Computed values

## WCl3Br [C2/m], at p = 0.5 GPa
vdW-DF-C09 results
V/N: 22.6 Å^3/atom

## NiPt3Si8 [Pm-3m]
DFT (r2SCAN) results
V/N: 15.3 Å^3/atom

## TiSe [P-6m2]
DFT (LDA) results
V/N: 16.1 Å^3/atom
measured: TiSe (P63/mmc): volume 17.06 Å³/atom (diffraction)

## FeTe [P63/mmc]
OFR2 results
V/N: 17.9 Å^3/atom
measured: volume 17.67 Å³/atom (diffraction)

## Y4SeTe2 [R-3m]
DFT-PBEsol results
V/N: 27.8 Å^3/atom

## Ca3GeO5 [P-43m]
DFT (LDA) results
V/N: 13.8 Å^3/atom

## CaNi2As2 [P4/nmm]
PET-OMAD-S (machine-learned potential) results
V/N: 16.0 Å^3/atom

## Li2TeCl6 [P-31m], P-31m ordering, 67% unlike pairs
PET-OMat-S+D3(BJ) (machine-learned potential) results
V/N: 23.1 Å^3/atom

## orthorhombic ZnGeN2 [Pna21], +2% axial strain in the [001] direction
DFT-PBEsol results
V/N: 11.5 Å^3/atom
measured: unstrained ZnGeN2 (Pna21): volume 11.40 Å³/atom (diffraction)

## V2P [Pnma]
OFR2 results
V/N: 12.5 Å^3/atom

## CrRu4 [I4/m]
MACE-MPA-0 (machine-learned potential) results
V/N: 13.7 Å^3/atom

## Sn4SSe3 [C2/m], -1.6% uniaxial strain along [001]
SCAN results
V/N: 26.2 Å^3/atom

## Sb2O2Se [Immm]
PBEsol+D3(BJ) results
V/N: 20.0 Å^3/atom

## Ba4SrO5 [I4/m]
hybrid DFT (HSE06) results
V/N: 20.3 Å^3/atom

## PtNi7 [P-6m2], +1% axial strain in the [11-20] direction
SevenNet-0 (machine-learned potential) results
V/N: 11.5 Å^3/atom

## monoclinic Ba2BiTaO6, +1.5% axial strain in the [001] direction
DFT-PBEsol results
V/N: 15.6 Å^3/atom

## PdCoNi2B4 [Pm]
DFT (LDA) results
V/N: 8.2 Å^3/atom

## YGaH6 [Fm-3m]
hybrid DFT (HSE06) results
V/N: 14.2 Å^3/atom

## Ca3Bi3As2PS3 [Cm]
PET-MAD-S 1.6 (machine-learned potential) results
V/N: 25.8 Å^3/atom

## Ru2PtNiAl4 [P4mm]
DFT (LDA) results
V/N: 12.9 Å^3/atom

## BeHgZn3Se5 [C2], C2 ordering, 50% unlike pairs
hybrid DFT (HSE06) results
V/N: 22.9 Å^3/atom

## FeNi6Ge [P4/mmm], -0.8% uniaxial strain along [001]
DFT-PBEsol results
V/N: 10.8 Å^3/atom

## C4H9NO4S [Pc]
SevenNet-l3i5+D3(BJ) (machine-learned potential) results
V/N: 9.5 Å^3/atom
measured: volume 9.66 Å³/atom (133 K, diffraction)

## HfMo2Si2C5 [P3m1]
DFT-PBEsol results
V/N: 12.3 Å^3/atom